Task: estimate the DFT-r2SCAN result for Pt8Zn2Sn [C2/m].
Answer: formation enthalpy -0.3 eV/atom

Task: estimate the r2SCAN+rVV10 result for Cd3In2Cl8 [C2/m].
Answer: C44 5.3 GPa, C55 8.5 GPa, C66 0.3 GPa, C15 -0.4 GPa, C25 0.0 GPa and C35 0.8 GPa

Q: What does r2SCAN+rVV10 give for CsYbSe2 [P63/mmc]?
A: The shear modulus μ is 19.8 GPa, the elastic modulus is 50.6 GPa, the lateral contraction ratio ν is 0.28, the crystal density is 6.13 g cm⁻³, the hydrostatic bulk modulus is 37.4 GPa and the universal anisotropic index is 0.10.
In the lab, it shows a bulk modulus of 45.8 GPa (powder, 295 K, synchrotron XRD in a diamond anvil cell).

Q: What does DFT-r2SCAN give for RbTl2MnI6 [P1]?
A: The width of the magnon spectrum is 21 meV.

Task: estimate the DFT-r2SCAN result for Ca2RuPtN [P4/mmm].
Answer: magnitude of the Ru quadrupole coupling constant 203 MHz, position of the highest-frequency peak in the ruthenium NQR spectrum 60.9 MHz, principal EFG component Vzz at the N site -4.46 ×10²¹ V/m², quadrupole asymmetry parameter for nitrogen 0.00, magnitude of the N quadrupole coupling constant 2.21 MHz and position of the highest-frequency peak in the nitrogen NQR spectrum 1.65 MHz

Q: What does r2SCAN+rVV10 give for SmBiO2Br2 [P4mm]?
A: The ab-plane hole mass is 1.2 m_0 and the effective hole mass along the crystallographic c axis is 7.9 m_0.

Task: estimate the r2SCAN+U result for Ba2SrY2Cu2PtO10 [C2/m].
Answer: average spin moment per Cu atom including induced moments 1 Bohr magnetons

Task: estimate the DFT-r2SCAN result for YNi4Zn [Cmmm].
Answer: reflectivity (450 nm) 57 %, reflectivity (550 nm) 63 %, reflectivity (633 nm) 63 % and reflectivity (650 nm) 63 %